## strontium copper tungstate (Sr2CuWO6) (I4/m, #87), -0.75% equibiaxial strain in (100)
CHGNet 0.3.0 (machine-learned potential) results
cell volume per atom: 12.9 Å³/atom
measured: unstrained Sr2CuWO6 (I4/m): volume = 12.32 Å³/atom (diffraction)

## GeS2 (P42/nmc), at 1 GPa
r2SCAN+D3(BJ) results
cell volume per atom: 21.4 Å³/atom
measured: GeS2 (I-42d) at ambient pressure: volume = 22.88 Å³/atom (diffraction)

## ZrRuMnAl (F-43m), -1.6% uniaxial strain along [001]
DFT (PBEsol) results
cell volume per atom: 14.7 Å³/atom

## NbMo2Pt2Al4 (C222), at 4 GPa
DFT (PBEsol) results
cell volume per atom: 15.0 Å³/atom

## Ni12AlAs3 (P4/mmm)
SevenNet-0 (machine-learned potential) results
cell volume per atom: 11.4 Å³/atom

## CaInAlSe4 (I-4), -1% biaxial strain in the (100) plane
DFT (PBEsol) results
cell volume per atom: 27.1 Å³/atom

## cubic LaAlO3 (Pm-3m), +2% biaxial strain in the (001) plane
DFT (LDA) results
cell volume per atom: 10.8 Å³/atom
measured: unstrained LaAlO3 (Pm-3m): volume = 11.11 Å³/atom (diffraction)

## CuAl2-type iron digermanide
CHGNet 0.3.0 (machine-learned potential) results
cell volume per atom: 14.4 Å³/atom

## Y2ScZn6Al6 (Fmmm), +2.4% uniaxial strain along [001]
PET-OMat-S (machine-learned potential) results
cell volume per atom: 18.4 Å³/atom

## Y4CGa2 (I4/mmm, #139)
DFT (r2SCAN) results
cell volume per atom: 24.1 Å³/atom

## C20H14S2 (P21/c, #14), under 1 GPa
rVV10 results
cell volume per atom: 9.2 Å³/atom
measured: C20H14S2 (P21/c) at ambient pressure: volume = 10.11 Å³/atom (93 K, diffraction)

## Ta3SnO8 (P2, #3)
DFT (PBEsol) results
cell volume per atom: 12.7 Å³/atom

## Co2CuAl4 (I4/mmm, #139)
DFT (LDA) results
cell volume per atom: 13.0 Å³/atom

## HfMoSn2Se8 (C2/m, #12), -2.25% equibiaxial strain in (010)
rev-vdW-DF2 results
cell volume per atom: 23.9 Å³/atom

## MgCdSe2 (P-4m2, #115)
DFT (PBEsol) results
cell volume per atom: 27.2 Å³/atom

## Ta2Ni5Pd5 (Pmmm, #47)
PET-OMat-S (machine-learned potential) results
cell volume per atom: 13.8 Å³/atom

## MnAl6Sn2 (P-62m, #189)
DFT (PBEsol) results
cell volume per atom: 18.1 Å³/atom

## In2Al3AsP4 (R3m, #160), -1.6% equibiaxial strain in (0001)
DFT (PBEsol) results
cell volume per atom: 22.3 Å³/atom

## Pt3Cu2 (R-3m, #166)
PET-OMAD-S (machine-learned potential) results
cell volume per atom: 13.8 Å³/atom

## CdNiOS (P4/nmm, #129)
CHGNet 0.3.0 (machine-learned potential) results
cell volume per atom: 16.5 Å³/atom

## MgCdNi4Ga2 (Cmmm)
DFT (PBEsol) results
remark: doubtful: it relaxed to a cell whose proportions differ from the given one's by over 8%
cell volume per atom: 12.8 Å³/atom

## C10H4Br2N4S4 (P21/c, #14), under 1 GPa
r2SCAN+D3(BJ) results
cell volume per atom: 14.0 Å³/atom
measured: C10H4Br2N4S4 (P21/c) at ambient pressure: volume = 15.41 Å³/atom (296 K, diffraction)

## Ti4NiRh (P4/mmm, #123)
DFT (r2SCAN) results
cell volume per atom: 14.9 Å³/atom

## Ca8Zn6AlCd (Cmmm, #65)
SevenNet-l3i5 (machine-learned potential) results
cell volume per atom: 25.7 Å³/atom

## Ba2Pt2Pd2As3 (I-4m2, #119)
HSE12s results
cell volume per atom: 21.9 Å³/atom

## C10H6Cl2AuI4N2 (P-1)
rVV10 results
cell volume per atom: 17.6 Å³/atom

## Mo4Cu3 (Fmmm), +3.6% uniaxial strain along [001]
DFT (r2SCAN) results
cell volume per atom: 14.1 Å³/atom

## Cu2HgSnSeS2Te (Cm)
DFT (PBEsol) results
cell volume per atom: 23.6 Å³/atom

## Sr2Rh4NiP3 (P-4m2, #115), +2% equibiaxial strain in (100)
SevenNet-0 (machine-learned potential) results
cell volume per atom: 17.2 Å³/atom

## Ni3Se4 (Fd-3m), +1.5% biaxial strain in the (001) plane
hybrid DFT (HSE06) results
cell volume per atom: 17.4 Å³/atom
measured: unstrained Ni3Se4 (C2/m): volume = 16.79 Å³/atom (diffraction)

## ErV2 (P6/mmm)
DFT (r2SCAN) results
cell volume per atom: 18.0 Å³/atom

## ZrCo6Ge4Si2 (P-6m2)
PET-OMat-S (machine-learned potential) results
cell volume per atom: 12.8 Å³/atom